## Y2AsN in P4/mmm, at 2.5 GPa
HSE12 results
calculated band gap: 0.00 eV

## monoclinic Ti3Zn6SiGe2 in C2/m
BEEF-vdW results
energy of formation: -0.26 eV/atom

## orthorhombic Ag2HgSnS2Se2 in Fmm2
LDA results
remark: without LO-TO splitting
top optical phonon: 307 cm-1

## orthorhombic AgCuAl in Ama2
PET-MAD-S 1.6 (machine-learned potential) results
remark: without LO-TO splitting
top optical phonon: 301 cm-1

## Zn5STe4 in Imm2
SCAN+rVV10 results
remark: doubtful: the cell isn't fully relaxed
mean electron mass: 0.13 m_e

## rhombohedral Y2ZnCo3 in R-3m
r2SCAN results
remark: doubtful: it relaxed to a cell whose proportions differ from the given one's by over 8%
bulk modulus: 94 GPa

## monoclinic Ag4SiGeSe6 in Cm, cell parameters taken from Ag4SiGeS6
PBEsol results
lowest optical phonon at the zone centre (negative if imaginary): -32.34 cm⁻¹

## orthorhombic B5N2As3 in Imm2
r2SCAN results
energy of formation: -0.05 eV/atom

## monoclinic Sn2Te3 in C2/m
LDA results
volume: 30.5 Å³/atom

## monoclinic Si in C2/m
PBEsol results
calculated band gap: 0.15 eV
measured: Si (diamond cubic, Fd-3m): band gap 1.1 eV

## HfO2 in P42/nmc, at 7.5 GPa
PET-OMAD-S (machine-learned potential) results
shear modulus (Hill average): 103.7 GPa
Young's modulus (Hill average): 271.8 GPa
elastic constant C11: 447.9 GPa
elastic constant C12: 262.6 GPa
elastic constant C13: 99.48 GPa
elastic constant C33: 382.4 GPa
measured: HfO2 (P21/c) at ambient pressure: shear modulus 109.2 GPa (powder, sonic resonance at room temperature); HfO2 (phase not stated) at ambient pressure: Young's modulus 220 GPa

## 2H-WSe2
HSE06+D3(BJ) results
calculated band gap: 1.49 eV
measured: band gap 1.2 eV (layer-type)